DFT results

Sr₂CaO₃ [P3̄m1], (101̄1) surface, terminated by half a layer of Sr over O and Ca, from the bulk band edges / DFT-r2SCAN / ionization potential 3.5 eV
titanium trisulfide (TiS₃) [P2₁/m], (101̄) surface, terminated by half a layer of S over Ti, half a layer of S and S, from the bulk band edges / DFT-HSE06 / ionization potential 5.6 eV
B1 cadmium sulphide, (100) surface, terminated by CdS over CdS, from the bulk band edges / DFT-r2SCAN / ionization potential 5.5 eV [experiment: CdS (P63mc): ionisation energy = 7.26 eV (photoemission)]
Cs₂KVF₆ [R3̄m], (112̄0) surface, terminated by 2 F over Cs₂KVF₂, from the bulk band edges / r2SCAN+U / ionization potential 4.6 eV
Rb₅InPb₈ [R3̄m], (0001) surface, terminated by half a layer of Rb over Pb, from the bulk band edges / DFT-HSE06 / ionization potential 2.2 eV
Sr₆ScGa(BO₃)₆ [R3̄], (314̄2) surface, terminated by SrO (out of Sr₂B₃O₄) over half a layer of O, half a layer of O, SrB₃O₃ (out of Sr₂B₃O₄) and SrO, from the bulk band edges / DFT-r2SCAN / ionization potential 5.9 eV
VOF3 [P21/c], (001) surface, ending in F over O, from the bulk band edges / DFT-HSE06 / ionization potential 11.2 eV
Ru₂SeS₃ [P2₁], (100) surface, terminated by 2 S over Ru, from the bulk band edges / DFT-HSE06 / ionization potential 5.9 eV
HfSnO₄ [Cmmm], (110) surface, terminated by O over Hf, from the bulk band edges / DFT-r2SCAN / ionization potential 8.1 eV
chalcopyrite silver indium telluride, (101) surface, terminated by Te over In, Te and In, from the bulk band edges / r2SCAN+rVV10 / ionization potential 5.2 eV
BiSc₂IrO₈ [Cmmm], (100) surface, terminated by O over O, from the bulk band edges / DFT-r2SCAN / ionization potential 6.7 eV
normal spinel magnesium aluminum oxide, (100) surface, terminated by half a layer of Mg over 2 O, from the bulk band edges / DFT-r2SCAN / ionization potential 6.8 eV